Calculated properties

1. Ta5Ni4As4 (space group I4/m): r²SCAN ρ<sub>calc</sub> 12.82 g/cm³, formation energy with respect to competing phases 48 meV/atom, E<sub>coh</sub> 5.84 eV atom⁻¹, DOS(E<sub>F</sub>) 0.39 per eV per atom
2. KY2NiO5 (space group Pnma), double counting: following, kelvin: 600: PBEsol+DMFT at 600 K, paramagnetic DMFT band gap in the paramagnetic phase 0.5 eV, largest persistent on-site moment along one axis in the paramagnetic DMFT solution 1.0 μ_B, largest instantaneous local magnetic moment along one axis from DMFT 1.35 μ_B
3. Rb5I4Br (space group P-6m2): r2SCAN+rVV10 calculated bandgap energy 4.26 eV
4. Rb2HgO2 (space group P42/mcm): r2SCAN+rVV10 atomic volume 28.7 Å^3/atom [experiment: Rb2HgO2 (I4/mmm): volume 24.39 Å³/atom (diffraction)]
5. ScAsO4 (space group P2/c): PBE G 81.5 GPa, Young's modulus 211 GPa
6. PdCl2 (space group P-3m1): r2SCAN+rVV10 ρ<sub>calc</sub> 4.53 g/cm³, formation energy with respect to competing phases 68 meV/atom, E<sub>coh</sub> 3.00 eV atom⁻¹ [experiment: PdCl2 (phase not stated): density 4 g/cm³ (291 K), cohesive energy 2.83 eV per atom (heats of formation)]
7. orthorhombic LuNi (space group Pnma): r²SCAN bulk elastic modulus 96 GPa
8. orthorhombic Tl<sub>2</sub>HgBr<sub>4</sub> (space group Pbam): PBEsol calculated E<sub>g</sub> (direct) 1.67 eV
9. UPd2Al2 (space group P4/nmm): r²SCAN highest magnetic moment on any atom 2.64 μ_B, volume magnetization μ<sub>0M</sub> 0.00 T, magnitude of the spin polarisation of the Fermi-level density of states 0.0 %, FM stabilisation energy against the most favourable competing order -82 meV per magnetic atom
10. monoclinic dimanganese trioxide (space group Cc), double counting: following, kelvin: 600: PBEsol+DMFT at 600 K, paramagnetic DMFT band gap in the paramagnetic phase 1.1 eV, largest persistent on-site moment along one axis in the paramagnetic DMFT solution 3.9 μ_B, largest instantaneous local magnetic moment along one axis from DMFT 3.98 μ_B [experiment: Mn2O3 (ζ, perovskite, P-1): band gap 0.45 eV (direct)]
11. rhombohedral MnRuF<sub>6</sub> (space group R-3): r²SCAN net spin moment 0.38 μB per atom
12. hexagonal AcHCl<sub>2</sub> (space group P6<sub>3</sub>/mmc): DD-r2SCANH with spin-orbit coupling energy by which the lowest direct gap exceeds the band gap with the DD-r2SCANH functional 0.37 eV
13. tetragonal LiPt<sub>2</sub>Be (space group P4/mmm): r²SCAN atomic volume 11.8 Å^3/atom
14. C14 WBe<sub>2</sub> (space group P6<sub>3</sub>/mmc): PBE bulk elastic modulus 219 GPa
15. orthorhombic TaCoAs (space group Pnma): PBE net spin moment 0.00 μB per atom
16. YRu3P2 (space group P6/mmm): r²SCAN formation energy -0.83 eV atom⁻¹
17. orthorhombic K<sub>7</sub>Fe<sub>2</sub>F<sub>11</sub> (space group Cmmm): r2SCAN+U atomic volume 17.5 Å^3/atom
18. Cs2PtF6 (space group P-3m1): r2SCAN+rVV10 ρ<sub>calc</sub> 5.92 g/cm³, formation energy with respect to competing phases -74 meV/atom, E<sub>coh</sub> 3.89 eV atom⁻¹
19. orthorhombic CmPS (space group Pnma): r2SCAN+rVV10 G 60 GPa, Young's modulus 147 GPa
20. hexagonal caesium tetrafluoroaluminate (space group P-62m): r2SCAN+rVV10 G 27 GPa, Young's modulus 67 GPa
21. Cs2LiCoCl6 (space group Pnnm): r2SCAN+rVV10 net spin moment 0.00 μB per atom
22. orthorhombic KLi<sub>2</sub>As (space group Pmmn): HSE06 calculated bandgap energy 1.37 eV
23. TlBiO2Cl2 (space group Pmmn): r²SCAN formation energy -1.11 eV atom⁻¹
24. cubic Rb<sub>2</sub>LiLuF<sub>6</sub> (space group Fm-3m): r²SCAN atomic volume 15.2 Å^3/atom